La2ScTa (Pmm2, orthorhombic); DFT (LDA); theoretical VBM–CBM gap: 0.00 eV
FePtGe2 (P21, monoclinic), biaxial ε∥ = +2.4%, (001) plane; DFT-r2SCAN; maximum spin magnetic moment on a single atom: 2.383 Bohr magnetons
Pt3NiCu8 (Pmmm, orthorhombic); DFT-PBEsol; near-Fermi-level density of states (DOS, window half-width ≈ 0.4 eV): 0.606 states/eV per atom
CaBiI (Fmmm); DFT-r2SCAN; near-Fermi-level density of states (DOS, window half-width ≈ 0.2 eV): 0.244 states/eV per atom
RuIr2NbO8 (Cmm2, orthorhombic), -1.6% uniaxial deformation along [001]; DFT-PBE; lattice parameter along the a axis: 6.543 Å; lattice parameter b: 6.670 Å; lattice constant c: 6.127 Å; crystal density: 8.774 g/cc; average nearest-neighbor distance: 1.987 Å; shortest Ru–X distance (X in the first shell): 1.969 Å
TiGeSiO6 (P2, monoclinic); DFT-HSE06; theoretical smallest direct gap: 6.090 eV
ordered Ga0.25Al0.75P0.5Sb0.5 (P-4m2, tetragonal), biaxial ε∥ = +1%, (001) plane; PBE+D3(BJ); theoretical VBM–CBM gap: 0.76 eV
L12 MnPt3 (Pm-3m, cubic); LDA (VWN); near-Fermi-level density of states (DOS, window half-width ≈ 0.2 eV): 0.871 states/eV per atom; Fermi velocity averaged over the Fermi surface: 3.851 10⁵ m/s; spin polarization around the Fermi energy: 33.97 %; maximum spin magnetic moment on a single atom: 3.605 Bohr magnetons [expt.: ordered moment 3.72 μB (for Mn, Mn site, incompletely ordered alloy, polarized neutron diffraction)]
ordered WS1.5Se0.5 (Cm, monoclinic); optB86b-vdW; theoretical VBM–CBM gap: 0.87 eV
PbGe (P63mc, hexagonal), biaxial ε∥ = +1.5%, (11-20) plane; rVV10; near-Fermi-level density of states (DOS, window half-width ≈ 0.2 eV): 0.254 states/eV per atom; Fermi velocity averaged over the Fermi surface: 4.907 10⁵ m/s; E(ε) − E(0): 3.231 meV atom⁻¹; average of the two in-plane principal stresses (tension taken as positive): 0.963 GPa
ordered Hf0.5Zr0.5O2 (I41/a, tetragonal); DFT-r2SCAN; theoretical smallest direct gap: 4.932 eV
YCd4BiO4 (P4/mmm, tetragonal); DFT-r2SCAN; bulk elastic modulus: 83 GPa
L12 TaIr3; DFT-PBE; formation energy: -0.69 eV atom⁻¹
NiPt (P2, monoclinic), +0.8% uniaxial deformation along [001]; DFT-PBE; longest Ni bond length in the first coordination shell: 2.757 Å; average lateral strain: -0.241 %
rhombohedral sodium niobate (R3c, rhombohedral); DFT-r2SCAN; mean atomic volume: 12.0 Å³/atom [expt.: volume 11.93 Å³/atom (84 K, diffraction)]
ordered AlP0.5As0.5 (Pmn21, orthorhombic); MACE-MPA-0 (machine-learned potential); formation energy: -0.56 eV atom⁻¹
NaCl-type gadolinium nitride; MACE-MPA-0 (machine-learned potential); mean atomic volume: 15.5 Å³/atom [expt.: volume 15.62 Å³/atom (diffraction)]
ScGaAl2O6 (R3); MACE-MPA-0 (machine-learned potential) (remark: without LO-TO splitting); highest-frequency Γ mode without LO–TO splitting: 684 cm^-1
BaPbFeBiO6 (F-43m, cubic), FM ordering; DFT-r2SCAN; net spin moment: 0.30 μ_B/atom
HfNbTi2O8 (Pmmm), +2% biaxial strain in the (001) plane; DFT-PBEsol; mean atomic volume: 11.5 Å³/atom
In2GaN3 (P-3m1); PET-OMAD-S (machine-learned potential); lowest zone-centre optic mode frequency (negative when imaginary): 107.6 cm^-1
Na2TaNbO6 (P4/mmm), -4.5% biaxial strain in the (001) plane; DFT-PBE (remark: doubtful); electron effective mass m*: 0.35 m0
Cr2OSeBr2 (Pmm2, orthorhombic), with the lattice vectors of Cr2OSBr2; DFT-PBE; net spin moment: 1.00 μ_B/atom
AgVTe3O12 (P2, monoclinic); PBE+U; mean atomic volume: 13.6 Å³/atom